Simulation summary

Within r2SCAN+D3(BJ), LiNO3 in R3m is found to have a volume of 10.7 Å³ per atom.

Within PET-OMat-S (machine-learned potential), Pt4Ni2Ge2Si in Amm2 (-3% biaxial strain in the (001) plane) is found to have a volume of 14.1 Å³ per atom.

rock-salt ZnO in Fm-3m (started as C2/c) was studied in rigid-ion Morse (force field), where its volume equals 9.1 Å³ per atom. When ZnO (P63mc) is measured, the volume is 11.90 Å³/atom (293 K, diffraction).

MgC2 in C2/c was studied in GGA-PBEsol, where its volume equals 11.9 Å³ per atom.

Within PET-OMAD-S (machine-learned potential), IrCu3Al8 in C222 (+1.5% biaxial strain in the (010) plane) is found to have a volume of 15.0 Å³ per atom.

Ti5NiBSi2 in Amm2 (-1% biaxial strain in the (001) plane) was studied in WC, where its volume equals 13.4 Å³ per atom.

Within GFN1-xTB (tight binding), NbMoS2Se2 in P-6m2 is found to have a volume of 17.8 Å³ per atom.

Within MACE-MPA-0 (machine-learned potential), Sn4ZnSe5 in I4/mmm (at 3 GPa) is found to have a volume of 24.8 Å³ per atom.

KH2N in I-4 was studied in MACE-MPA-0 (machine-learned potential), where its volume equals 19.4 Å³ per atom. Experiment gives KH2N (P21/m) a volume of 13.86 Å³/atom (diffraction).

Within rev-vdW-DF2, In2B2N3Sb in Cm is found to have a volume of 16.0 Å³ per atom.

Pb3SeTe2 in C2/c was studied in GFN1-xTB (tight binding), where its volume equals 28.6 Å³ per atom.

Within r²SCAN, Zn7S4Se3 in R3m (+1.6% biaxial strain in the (0001) plane) is found to have a volume of 21.4 Å³ per atom.